DFT results

DFT (PBEsol) gives orthorhombic BiAlPAs in Pmm2, orthorhombic (at 0.5 gigapascals) a volume of 26.9 Å³/atom.
DFT (PBEsol) gives tetragonal Ni₃Ru₄ in I4/mmm, tetragonal a volume of 12.2 Å³/atom.
Experiment gives unstrained CuBr (F-43m) a volume of 23.09 Å³/atom (diffraction). r2SCAN+D3(BJ) gives copper monobromide-IV (+0.75% (001) biaxial strain) a volume of 21.3 Å³/atom.
RPBE predicts that cubic RuSi₂ in Fm3̄m, cubic has a volume of 15.5 Å³/atom.
PBE+SOC predicts that tetragonal NaCsTe in P4/nmm, tetragonal has a volume of 45.7 Å³/atom.
DFT (PBEsol) gives hexagonal LiRu₃Si₂ in P6/mmm, hexagonal a volume of 15.3 Å³/atom.
DFT (PBEsol) gives rhombohedral Si₅C₃Ge₂ in R3m, rhombohedral (at 1.5 gigapascals) a volume of 15.1 Å³/atom.
PET-MAD-S 1.6 (machine-learned potential) gives MgZn2O3 in P3m1 (at 16 GPa) a volume of 10.7 Å³/atom.
BLYP gives tetragonal ordered Hf₀.₅Zr₀.₅O₂ in P4̄m2, tetragonal a volume of 11.9 Å³/atom.
DFT (PBEsol) predicts that rhombohedral AlBNAs in R3m, rhombohedral (at 2 gigapascals) has a volume of 12.3 Å³/atom.
DFT (LDA) predicts that rhombohedral KRbGe₂O₃ in R3̄m, rhombohedral has a volume of 18.5 Å³/atom.
DFT (PBEsol) gives tetragonal CaPd₂Ge₂ in I4/mmm, tetragonal a volume of 18.4 Å³/atom.
DFT (PBEsol) predicts that Rb2Mg8YLuSb8 in C2/m (-1% biaxial strain in the (001) plane) has a volume of 28.6 Å³/atom.
PET-OMAD-S (machine-learned potential) predicts that tetragonal ordered Sn₀.₅Ge₀.₅C₇ in P4̄m2, tetragonal (at 16 gigapascals) has a volume of 7.1 Å³/atom.
In the lab, unstrained ScPO4 (I41/amd) shows a volume of 10.43 Å³/atom (diffraction). MACE-MPA-0 (machine-learned potential) predicts that pretulite (scandium(III) phosphate) (+2% (001) biaxial strain) has a volume of 11.2 Å³/atom.
Experimentally, RbI (Fm-3m) at ambient pressure has a volume of 49.21 Å³/atom (diffraction). RPBE gives NaCl-type rubidium iodide (at 1 gigapascals) a volume of 52.1 Å³/atom.
Experiment gives unstrained CuS (P63/mmc) a volume of 17.04 Å³/atom (diffraction). MACE-MPA-0 (machine-learned potential) gives tetragonal CuS (copper(II) sulphide) in P4₂/mmc, tetragonal (-3% [110] uniaxial strain) a volume of 17.9 Å³/atom.
When ZrO2 (P42/nmc) is measured, the volume is 11.13 Å³/atom (diffraction). DFT (PBE) predicts that ZrO2 in P42/nmc has a volume of 11.5 Å³/atom.
r2SCAN+D3(BJ) predicts that rhombohedral MgGeSb₂ in R3̄m, rhombohedral has a volume of 24.4 Å³/atom.
MEAM (force field) predicts that tetragonal MnCo₇ in P4/mmm, tetragonal (+1.2% (001) biaxial strain) has a volume of 11.2 Å³/atom.
PBE+U predicts that rhombohedral Li₅CrFe₄O₁₀ in R3̄m, rhombohedral has a volume of 9.4 Å³/atom.
DFT (PBEsol) predicts that orthorhombic In₂Ga₂AlSb₅ in C222₁, orthorhombic (remark: doubtful: it relaxed to a cell whose proportions differ from the given one's by over 8%) has a volume of 31.1 Å³/atom.
In experiments on unstrained GaN (P63mc), the volume is 11.52 Å³/atom (diffraction). PET-OMat-S (machine-learned potential) gives wurtzite gallium mononitride (+1% [112̄0] uniaxial strain) a volume of 11.8 Å³/atom.
DFT (PBE) gives rhombohedral SnPbSTe in R3m, rhombohedral a volume of 40.3 Å³/atom.